Computed values

We ran AM05 on Zn₄Si [No. 229] and found that its volume is 16.7 Å³/atom.
When WC-type ZrS [No. 187] (under biaxial strain of +2% in the (10-10) plane) is calculated with HISS (remark: without LO-TO splitting), the highest zone-center phonon is 329 cm-1.
When Ga5Al3TeSe7 [P3m1] (-1.5% biaxial strain in the (0001) plane) is calculated with rVV10 (remark: without LO-TO splitting), the highest zone-center phonon is 440 cm-1.
We ran rVV10 on CNH₆F [No. 160] (under biaxial strain of +1.5% in the (0001) plane) and found that its calculated smallest direct gap is 6.245 eV.
We ran MACE-MPA-0 (machine-learned potential) on SrTa2SO5 [Cm] (remark: doubtful: the cell and its end members may not have kept one structure) and found that its energy of mixing from SrTa2O6 and SrTa2S6 in the P-31m structure is 37.56 meV/atom.
When In₃Cr₂NiO₆ [No. 12] is calculated with vdW-DF-cx+U (remark: not the ground state), the calculated band gap is 0.00 eV.
When CaMgAgLa [Imm2] is calculated with DFT (PBEsol), the density of states within about 0.4 eV of the Fermi level is 0.810 states/eV per atom, the highest zone-centre vibration of the computed cell is 213.1 cm⁻¹ and the energy of mixing from CaMg2La and CaAg2La in the Fm-3m structure is 40.30 meV/atom.
When KNaHgTe₂ [No. 119] is calculated with WC (remark: without LO-TO splitting), the highest zone-center phonon is 213 cm-1.
When YCuOTe [No. 129] is calculated with DFT (PBEsol), the formation energy is -1.89 eV/atom.
We ran DFT (r2SCAN) on LaAu₂Cu₂ [No. 139] and found that its calculated band gap is 0.00 eV.
We ran hybrid DFT (HSE06) on La2PTe [R-3m] and found that its elastic Debye temperature is 270.8 K.
When ordered In₀.₄Al₀.₆As₀.₆Sb₀.₄ [No. 44] is calculated with SevenNet-0 (machine-learned potential), the bulk modulus is 50 GPa.
When BaCa₈P₆ [No. 148] is calculated with MACE-MPA-0 (machine-learned potential), the bulk modulus is 42 GPa.
We ran vdW-DF2 on half-Heusler HfIrSb [F-43m] (remark: without LO-TO splitting) and found that its highest zone-center phonon is 151 cm-1.
We ran PBEsol+DMFT on MoS₃ [No. 130] and found that its largest lasting moment of a d shell in the paramagnet is 0.057 μB and its largest instantaneous moment of a d shell is 1.651 μB.
We ran DFT (PBEsol) on Ti₂C [No. 162] and found that its volume is 12.7 Å³/atom.
When ordered Mg₀.₅Zn₀.₅GeAs₂ [No. 82] is calculated with PET-OMat-S (machine-learned potential), the formation energy is -0.20 eV/atom.
We ran PET-MAD-S 1.6 (machine-learned potential) on Al₅N₂AsSb₂ [No. 8] and found that its lowest optical phonon at the zone centre (negative if imaginary) is 71.42 cm⁻¹.
We ran PET-OMat-S (machine-learned potential) on TaVPd10 [C2/m] and found that its shear modulus (Hill average) is 70.25 GPa, its Young's modulus (Hill average) is 185.2 GPa, its Poisson's ratio (Hill average) is 0.318, its longitudinal speed of sound in a polycrystal is 4.729 km/s, its transverse speed of sound in a polycrystal is 2.441 km/s and its elastic Debye temperature is 328.4 K.
When alpha-Ga₂O₃ [No. 167] (uniaxial strain ∥ [1-100]: +3%) is calculated with GFN1-xTB (tight binding), the volume is 10.5 Å³/atom. As measured, unstrained Ga2O3 (C2/m) has a volume of 10.44 Å³/atom (273 K, diffraction).
When MgCu2SnSe3Te [Cm] is calculated with hybrid DFT (HSE06), the calculated band gap is 0.95 eV.
We ran rVV10 on BiRhCl₆ [No. 5] (in the BiRhBr₆ lattice) (remark: without LO-TO splitting) and found that its highest zone-center phonon is 282 cm-1.
When CaRuO₄ [No. 88] is calculated with DFT (r2SCAN), the lowest optical phonon at the zone centre (negative if imaginary) is 65.62 cm⁻¹.
We ran DFT (r2SCAN) on Na₂KPO₄ [No. 121] and found that its formation energy is -2.38 eV/atom.